First-principles data

TiAlN2 (I-42d) / r²SCAN / near-Fermi-level density of states (DOS, window half-width ≈ 0.2 eV) 0.553 states/eV per atom
L12 YPt3, +1% isotropic strain within the (001) plane / GGA-PBE / near-Fermi-level density of states (DOS, window half-width ≈ 0.2 eV) 0.735 states/eV per atom / mean Fermi speed 3.863 10⁵ m/s / energy difference ΔE with respect to the unstrained lattice 2.437 meV atom⁻¹ / half-trace of the in-plane stress tensor (compression negative) 2.175 GPa
TiCuCoAl (P4mm) / LDA (VWN) / near-Fermi-level density of states (DOS, window half-width ≈ 0.2 eV) 0.716 states/eV per atom / mean Fermi speed 2.966 10⁵ m/s
Rh3Sn2S2 (R-3m), on the lattice of Ni3Sn2S2 / GGA-PBE / near-Fermi-level density of states (DOS, window half-width ≈ 0.2 eV) 0.532 states/eV per atom
tetragonal Ti-Ru-Ag-Al compound TiRuAgAl (No. 119) / GGA-PBE / near-Fermi-level density of states (DOS, window half-width ≈ 0.2 eV) 0.694 states/eV per atom / mean Fermi speed 3.325 10⁵ m/s
hexagonal close-packed Zn / GGA-PBEsol / near-Fermi-level density of states (DOS, window half-width ≈ 0.2 eV) 0.180 states/eV per atom / mean Fermi speed 14.65 10⁵ m/s / Drude plasma energy ħω_p averaged over directions 9.226 eV / in-plane Drude plasma frequency 8.536 eV / c-axis Drude plasma frequency 10.47 eV / direction-averaged ρλ 9.194 10⁻¹⁶ Ω m²; vs lab value: plasma energy = 10 eV
hexagonal WC / WC / near-Fermi-level density of states (DOS, window half-width ≈ 0.2 eV) 0.146 states/eV per atom / Drude plasma energy ħω_p averaged over directions 3.321 eV / in-plane Drude plasma frequency 3.363 eV / c-axis Drude plasma frequency 3.236 eV / direction-averaged ρλ 24.71 10⁻¹⁶ Ω m² / product of resistivity and electron mean free path in the ab plane 23.37 10⁻¹⁶ Ω m²
hexagonal tantalum nitride TaN (No. 189), [11-20]–[1-100] shear strain: +4.5% / PW91 / near-Fermi-level density of states (DOS, window half-width ≈ 0.2 eV) 0.100 states/eV per atom
tetragonal Ru-Ti compound Ru2Ti3 (No. 139), at the lattice parameters of Ru2Al3 / GGA-PBEsol / near-Fermi-level density of states (DOS, window half-width ≈ 0.2 eV) 0.468 states/eV per atom / Drude plasma energy ħω_p averaged over directions 4.393 eV / in-plane Drude plasma frequency 5.020 eV / c-axis Drude plasma frequency 2.738 eV / direction-averaged ρλ 12.28 10⁻¹⁶ Ω m² / product of resistivity and electron mean free path in the ab plane 9.525 10⁻¹⁶ Ω m²
CaF2-type CoSi2 / r²SCAN / near-Fermi-level density of states (DOS, window half-width ≈ 0.2 eV) 0.319 states/eV per atom / mean Fermi speed 7.954 10⁵ m/s / Drude plasma energy ħω_p averaged over directions 6.560 eV / direction-averaged ρλ 9.309 10⁻¹⁶ Ω m²; vs lab value: plasma energy = 5.8 eV (optical)
rhombohedral Hf2CN (No. 166) / GGA-PBE / near-Fermi-level density of states (DOS, window half-width ≈ 0.2 eV) 0.220 states/eV per atom / mean Fermi speed 9.198 10⁵ m/s
cubic Ta (No. 229), -1.5% isotropic strain within the (001) plane / optB88-vdW / near-Fermi-level density of states (DOS, window half-width ≈ 0.2 eV) 1.353 states/eV per atom / mean Fermi speed 5.917 10⁵ m/s / energy difference ΔE with respect to the unstrained lattice 5.749 meV atom⁻¹ / half-trace of the in-plane stress tensor (compression negative) -3.623 GPa
hexagonal ordered TaAs0.5P0.5 (No. 187) / WC / near-Fermi-level density of states (DOS, window half-width ≈ 0.2 eV) 0.145 states/eV per atom
ε-HfH2 (No. 139), -0.8% isotropic strain within the (001) plane / GGA-PBEsol / near-Fermi-level density of states (DOS, window half-width ≈ 0.2 eV) 0.184 states/eV per atom / mean Fermi speed 4.711 10⁵ m/s / Drude plasma energy ħω_p averaged over directions 3.980 eV / in-plane Drude plasma frequency 3.933 eV / c-axis Drude plasma frequency 4.074 eV / direction-averaged ρλ 18.51 10⁻¹⁶ Ω m²
trigonal Ni-Ga compound Ni2Ga3 (No. 164) / SCAN / near-Fermi-level density of states (DOS, window half-width ≈ 0.2 eV) 0.244 states/eV per atom
Li2PdGa (F-43m) / DFT-LDA / near-Fermi-level density of states (DOS, window half-width ≈ 0.2 eV) 0.348 states/eV per atom / mean Fermi speed 8.770 10⁵ m/s
rhombohedral titanium molybdenum nitride TiMoN (No. 160) / RPBE / near-Fermi-level density of states (DOS, window half-width ≈ 0.2 eV) 0.574 states/eV per atom / mean Fermi speed 3.598 10⁵ m/s
shandite-type Ni3Sn2S2 (No. 166) / r²SCAN / near-Fermi-level density of states (DOS, window half-width ≈ 0.2 eV) 0.436 states/eV per atom
hexagonal Nb2MoCN2 (No. 187) / GGA-PBE / near-Fermi-level density of states (DOS, window half-width ≈ 0.2 eV) 0.320 states/eV per atom
fluorite-type PtAl2 (Fm-3m), at 3 GPa / AM05 / near-Fermi-level density of states (DOS, window half-width ≈ 0.2 eV) 0.385 states/eV per atom / mean Fermi speed 10.05 10⁵ m/s
fcc La / r²SCAN / near-Fermi-level density of states (DOS, window half-width ≈ 0.2 eV) 1.814 states/eV per atom / mean Fermi speed 4.129 10⁵ m/s
α-Sc, -4.5% [0001] uniaxial strain / GGA-PBE / near-Fermi-level density of states (DOS, window half-width ≈ 0.2 eV) 1.732 states/eV per atom / mean Fermi speed 2.758 10⁵ m/s / Drude plasma energy ħω_p averaged over directions 4.230 eV / in-plane Drude plasma frequency 3.447 eV / c-axis Drude plasma frequency 5.470 eV / direction-averaged ρλ 8.479 10⁻¹⁶ Ω m²
hcp Mg / r²SCAN / near-Fermi-level density of states (DOS, window half-width ≈ 0.2 eV) 0.388 states/eV per atom / Drude plasma energy ħω_p averaged over directions 7.383 eV / in-plane Drude plasma frequency 7.158 eV / c-axis Drude plasma frequency 7.814 eV / direction-averaged ρλ 10.49 10⁻¹⁶ Ω m² / product of resistivity and electron mean free path in the ab plane 11.02 10⁻¹⁶ Ω m²
tetragonal Ag-Al compound AgAl4 (No. 139), at the lattice parameters of CuAl4 / PBE+rVV10L / near-Fermi-level density of states (DOS, window half-width ≈ 0.2 eV) 0.314 states/eV per atom
alpha-Ti (P63/mmc), -1.5% biaxial strain in the (0001) plane / r²SCAN / near-Fermi-level density of states (DOS, window half-width ≈ 0.2 eV) 0.889 states/eV per atom / mean Fermi speed 3.121 10⁵ m/s / Drude plasma energy ħω_p averaged over directions 3.849 eV / in-plane Drude plasma frequency 3.741 eV / c-axis Drude plasma frequency 4.057 eV / direction-averaged ρλ 12.30 10⁻¹⁶ Ω m²; vs lab value: unstrained Ti (P63/mmc): plasma energy = 2.52 eV (Drude fit by eye to infrared optical constants)
rhombohedral platinum nickel silicide PtNiSi4 (No. 166) / DFT-LDA / near-Fermi-level density of states (DOS, window half-width ≈ 0.2 eV) 0.327 states/eV per atom
L10 PtZn (P4/mmm) / GGA-PBE / near-Fermi-level density of states (DOS, window half-width ≈ 0.2 eV) 0.228 states/eV per atom / mean Fermi speed 11.07 10⁵ m/s / Drude plasma energy ħω_p averaged over directions 7.267 eV / in-plane Drude plasma frequency 6.548 eV / c-axis Drude plasma frequency 8.524 eV / direction-averaged ρλ 10.91 10⁻¹⁶ Ω m²
trigonal hafnium tungsten carbide HfWC2 (No. 164), at the lattice parameters of HfTaC2 / GGA-PBEsol / near-Fermi-level density of states (DOS, window half-width ≈ 0.2 eV) 0.416 states/eV per atom / mean Fermi speed 3.764 10⁵ m/s / Drude plasma energy ħω_p averaged over directions 3.721 eV / in-plane Drude plasma frequency 3.680 eV / c-axis Drude plasma frequency 3.801 eV / direction-averaged ρλ 14.55 10⁻¹⁶ Ω m²
Cu3Au-type PtCu3 / RPBE / near-Fermi-level density of states (DOS, window half-width ≈ 0.2 eV) 0.394 states/eV per atom / mean Fermi speed 5.796 10⁵ m/s
fluorite-type AuGa2, +3% isotropic strain within the (001) plane / LDA (VWN) / near-Fermi-level density of states (DOS, window half-width ≈ 0.2 eV) 0.322 states/eV per atom / mean Fermi speed 10.86 10⁵ m/s
tetragonal Ta-Mo compound Ta3Mo (No. 123) / AM05 / near-Fermi-level density of states (DOS, window half-width ≈ 0.2 eV) 1.085 states/eV per atom / mean Fermi speed 5.567 10⁵ m/s
tetragonal beryllium tin sulfide BeSnS2 (No. 115) / DFT-LDA / near-Fermi-level density of states (DOS, window half-width ≈ 0.2 eV) 0.293 states/eV per atom / mean Fermi speed 3.864 10⁵ m/s